First-principles data

Fe2K6O5 in Cm, H_O defect (site 2 of 3), 1 in 10; HSE; calculated max. energy gap near E_F 1.421 eV; calculated E_LUMO − E_HOMO 1.421 eV; total magnetic moment per cell 1 Bohr magnetons; largest on-site spin moment 3.444 Bohr magnetons
Ba2SiSe5 in Cm, neutral Si vacancy, 32-atom cell; HSE (remark: doubtful: the cell, or its vacuum, may be too small for this result); calculated max. energy gap near E_F 1.307 eV; calculated E_LUMO − E_HOMO 1.307 eV
Ga2SrTe4 in Cccm, Ag_Sr defect, 1 in 4; HSE; calculated max. energy gap near E_F 0.666 eV; calculated E_LUMO − E_HOMO 0.000 eV [measured: undoped Ga2SrTe4 (I4/mcm): band gap = 0.93 eV (powder, 295 K, diffuse reflectance)]
ordered Cd0.625Zn0.375S0.875Se0.125 in P3m1, neutral Va_S defect (site 6 of 7), 48-atom cell; DD-r2SCANH; calculated max. energy gap near E_F 2.191 eV; calculated E_LUMO − E_HOMO 2.191 eV
AgNCO in R-3; r2SCAN+D3(BJ)-ATM; calculated max. energy gap near E_F 3.331 eV; calculated E_LUMO − E_HOMO 3.331 eV
Sr4HgPb2 in R-3m, Sc substituting for Sr (7-fold site), 1 in 16; HSE (remark: doubtful); calculated max. energy gap near E_F 0.203 eV; calculated E_LUMO − E_HOMO 0.203 eV; total magnetic moment per cell 1 Bohr magnetons
ordered In0.8Al0.2Sb in I-4m2; r²SCAN; calculated max. energy gap near E_F 0.372 eV; calculated E_LUMO − E_HOMO 0.372 eV
AgRaSF in P4/nmm, Cd_Ag defect, 1 in 8; HSE; calculated max. energy gap near E_F 2.008 eV; calculated E_LUMO − E_HOMO 0.000 eV